| compound | space group | system | method | remark | result | measured |
|---|---|---|---|---|---|---|
| D022-TiGa3 | I4/mmm | neutral Ti_{Ga} defect (site 2 of 2), 36-atom cell, Ti-rich | PET-OMat-S (machine-learned potential) | - | energy of formation -0.61 eV | - |
| NaCl-type SnSb | - | - | PBEsol | - | cell parameter a 6.090 Å | a = 6.13 Å (diffraction) |
| MgZnSn2O6 | R3 | neutral V_{Zn} defect, 40-atom cell, from the pure elements | SevenNet-0 (machine-learned potential) | - | energy of formation 4.94 eV | - |
| BaMg2N2 | P2/m | (110) surface, 5.4 Å film | PBE | doubtful: the cells may differ in a second way, such as a distortion that only some of them made, so their differences needn't come from the stated change | work function 2.36 eV | - |
| TaP | P-6m2 | - | PET-OMAD-S (machine-learned potential) | - | elastic modulus C44 191.0 GPa | - |
| Heusler LiPd2Ge | Fm-3m | neutral Pd vacancy, 32-atom cell | rSCAN | - | density of states N(E) averaged over approximately EF ± 0.4 eV 0.384 states/eV per atom | - |
| Sr2HfZrO6 | Pmna | neutral V_{Zr} defect, 40-atom cell, from the pure elements | SevenNet-0 (machine-learned potential) | - | energy of formation 15.74 eV | - |
| InGaMgO4 | R3m | N_{O} defect (next to 3 In and 1 Mg), 25% N | PW91 | - | total spin moment ms of the cell 1 μ_B; largest local spin magnetic moment μ_spin 0.791 μ_B | - |
| Li16Nb2N8O | R-3 | - | PBE | - | cell parameter a 5.976 Å; c 25.45 Å | a = 5.984 Å (single crystal, single-crystal diffraction) |
| K4PtPd | R-3m | (11-20) surface, 8.0 Å film | PBEsol | - | surface energy 0.25 J/m2 | - |
| Cu3AlIn2O6 | C2/m | (010) surface, 14.2 Å film | PBE | doubtful: it includes the strain energy of another functional's geometry | surface energy 1.05 J/m2 | - |
| In6Al2N7As | Cm | Mg_{In} defect (site 5 of 6), 1 in 12 | LDA | doubtful: it includes the strain energy of another functional's geometry | substitution energy E_sub -1.33 eV | - |
| ZrSnSe4 | C2/m | neutral Zr vacancy, 36-atom cell | LDA | - | density of states N(E) averaged over approximately EF ± 0.4 eV 0.457 states/eV per atom | - |
| beta-TaNO | P21/c | - | PBEsol | - | atomic volume 10.6 Å^3/atom | volume = 10.76 Å³/atom (diffraction) |
| BiInSe3 | P21/m | sheet, 1 layer | PBE+D3 | - | CBM depth below vacuum 5.11 eV | - |
| TiMoN2 | P-6m2 | (11-20) surface, 4.3 Å film | PBE | - | density of states N(E) averaged over approximately EF ± 0.2 eV 0.688 states/eV per atom | - |
| Sn9Pb3O16 | C222 | - | optB86b-vdW | - | electron effective mass m* 0.27 mₑ | - |
| TaAsP | C2/m | (100) surface, 11.9 Å film | PBE | doubtful: it includes the strain energy of another functional's geometry | surface energy 1.56 J/m2 | - |
| YAuGe | Cmc21 | - | r²SCAN+SOC | doubtful | density of states N(E) averaged over approximately EF ± 0.4 eV 0.160 states/eV per atom | - |
| GaAlNP | P3m1 | (11-20) surface, 7.0 Å film | HSE06 | - | ionization energy 5.85 eV | - |
| HfZrS2Te2 | - | As substituting for S (next to 2 Hf and 1 Zr) in a sheet, 1 in 12 | PBE | doubtful: the k-mesh, or the interpolation on it, may be too coarse | work function 5.00 eV | - |
| Al4GeO8 | C2/m | neutral O vacancy (next to 2 Al and 1 Ge), 26-atom cell, from the pure elements | PBEsol | - | energy of formation 5.57 eV | - |
| CaZn2As2 | P-3m1 | (10-11) surface, 6.4 Å film | HSE06@PBE | - | ionization energy 5.16 eV | - |
| K2GeAs2 | C2/c | Sn substituting for As, 1 in 12 | PBE | - | cell parameter a 9.797 Å; lattice parameter b 13.62 Å; c 6.716 Å; mean distance between the dopant and its 2 nearest neighbours 2.709 Å; change in average atomic volume 2.127 % | - |
| Ba2SnO4 | - | film, in (001) orientation,, about 13 Å thick | rev-vdW-DF2 | - | ionization energy 3.97 eV | - |
| Sc3In2GaN6 | C2/m | - | SevenNet-l3i5 (machine-learned potential) | - | formation enthalpy -0.85 eV per atom | - |
| Al2Cu | P-3m1 | neutral C_{i} defect, 27-atom cell, Cu-rich | r2SCAN | doubtful | energy of formation 1.54 eV | - |
| ZrTiN2 | P4/mmm | - | PBE | - | density of states N(E) averaged over approximately EF ± 0.4 eV 0.426 states/eV per atom | - |
| 1T-HfSe2 | P-3m1 | - | r²SCAN+D3(BJ) | - | atomic volume 25.1 Å^3/atom | - |
| NbWSe4 | P-6m2 | neutral V_{W} defect, 24-atom cell | optB88-vdW | - | density of states N(E) averaged over approximately EF ± 0.4 eV 0.726 states/eV per atom | - |
| TaWMo2P4 | Pmm2 | B_{P} defect (next to 2 Mo and 4 Ta), 25% B | r2SCAN | - | density of states N(E) averaged over approximately EF ± 0.4 eV 0.377 states/eV per atom | - |
| Sc2CuS3Se | P-6m2 | Sb_{Se} defect, 1 in 4 | PBE+D3(BJ) | - | substitution energy E_sub 2.70 eV | - |